Calculated properties

Task: estimate the vdW-DF-C09 result for a neutral missing Sb atom in Zr5Sb3S (space group P-31m) (54-atom supercell).
Answer: average DOS within approximately ±0.4 eV of the Fermi level 0.599 states/eV per atom

Task: estimate the HSE06 result for the (100) surface of Na3CrO4 (space group I-42m) (7.5 Å film).
Answer: maximum local spin moment 1.654 Bohr magnetons

Q: What does r2SCAN+D3(BJ) give for a 2D form of Ta2CrS5Se (space group Cm) (2-layer-thick film)?
A: The cleavage energy is 0.43 J m⁻².

Q: What does AM05 give for the neutral O interstitial in BaIr2 (space group P4332) (24-atom supercell)?
A: The average DOS within approximately ±0.4 eV of the Fermi level is 0.594 states/eV per atom.

Task: estimate the HSE12 result for MgRuNiAl (space group F-43m).
Answer: average DOS within approximately ±0.2 eV of the Fermi level 0.262 states/eV per atom and mean Fermi velocity ⟨v_F⟩ 8.765 10⁵ m/s

Task: estimate the PBEsol result for a neutral Zn-on-Ti antisite in Ti4Pd4Zn (space group I4/mmm) (27-atom cell, chemical potentials of the pure elements).
Answer: formation energy E_f 0.07 eV

Task: estimate the HSE06 result for LaYPt4Ni6 (space group Immm).
Answer: atomic volume 16.3 Å^3/atom

Q: What does LDA give for a neutral S interstitial in HgSnS (space group P-1) (36-atom cell)?
A: The calculated energy of the lowest unoccupied state relative to the highest occupied state is 0.000 eV.

Q: What does HSE06 give for NbW3Co4Ge4 (space group Pm)?
A: The average DOS within approximately ±0.4 eV of the Fermi level is 0.373 states/eV per atom.

Q: What does r²SCAN give for H4MnPO5F (space group P-1)?
A: The maximum local spin moment is 4.428 Bohr magnetons.

Q: What does PET-MAD-S 1.6+D3(BJ) (machine-learned potential) give for the (010) surface of MgHg2Te3 (space group Imm2) (6.9 Å film)?
A: The surface energy per unit area is 0.32 J m⁻².

Task: estimate the r2SCAN+SOC result for Hf2Ir (space group Fd-3m).
Answer: average DOS within approximately ±0.4 eV of the Fermi level 0.763 states/eV per atom

Q: What does HLE17 give for MgHgSi2P4 (space group I-4)?
A: The calculated energy band gap is 2.06 eV.

Task: estimate the r²SCAN result for V5CoPt4 (space group P4/mmm).
Answer: a-axis length 2.664 angstrom, c-axis length 19.04 angstrom, ρ 13.44 g/cm³, ⟨d_NN⟩ 2.622 angstrom and minimum distance between any two atoms 2.523 angstrom

Q: What does HSE06 give for Hf4NbMoC5N (space group P1)?
A: The calculated energy band gap is 0.00 eV.

Task: estimate the SCAN result for Ga incorporated on the Si sublattice in GeSiN2O (space group Cc) (25% Ga doping).
Answer: net spin magnetic moment per cell 1 Bohr magnetons and maximum local spin moment 0.287 Bohr magnetons

Task: estimate the MACE-MPA-0 (machine-learned potential) result for Ba5SSe4 (space group Immm).
Answer: atomic volume 36.4 Å^3/atom

Q: What does HSE06 give for Sb incorporated on the Mg sublattice in Rb3MgH5 (space group I4/mcm) (1 out of 4)?
A: The calculated largest energy gap near the Fermi level is 1.425 eV, the calculated energy of the lowest unoccupied state relative to the highest occupied state is 1.425 eV, the net spin magnetic moment per cell is 1 Bohr magnetons and the maximum local spin moment is 0.339 Bohr magnetons.

Q: What does PET-MAD-S 1.6 (machine-learned potential) give for a SrMgGe3(001) slab (space group Cmcm) (t_film = 8.1 Å)?
A: The surface energy per unit area is 0.73 J m⁻².

Q: What does r²SCAN give for LaRhAsO (space group P4/nmm)?
A: The a-axis length is 4.112 angstrom, the c-axis length is 8.625 angstrom, the ρ is 7.576 g/cm³, the ⟨d_NN⟩ is 2.413 angstrom and the minimum distance between any two atoms is 2.383 angstrom.
As measured, it has a = 4.123 Å.

Task: estimate the HSE06 result for a neutral missing Be atom in B2 BeTi (64-atom supercell).
Answer: calculated energy of the lowest unoccupied state relative to the highest occupied state 0.000 eV

Task: estimate the r2SCAN+SOC result for the (010) surface of Sr2Au3Ag (space group Cm) (7.1 Å film) (remark: doubtful: it includes the strain energy of another functional's geometry).
Answer: surface energy per unit area 0.85 J m⁻²

Q: What does HSE06 give for Pb substituting for Si in SiO2 (space group I-42d) (1 in 16)?
A: The calculated largest energy gap near the Fermi level is 4.678 eV and the calculated energy of the lowest unoccupied state relative to the highest occupied state is 4.678 eV.
As measured, undoped SiO2 (amorphous, fused silica) has a band gap of 9.0 eV (298 K).

Q: What does mBEEF give for olivine-type cobalt(III) phosphate (remark: not the ground state)?
A: The maximum local spin moment is 3.056 Bohr magnetons.
Experiment gives it an ordered moment of 3.1 μB (for Co, neutron powder diffraction).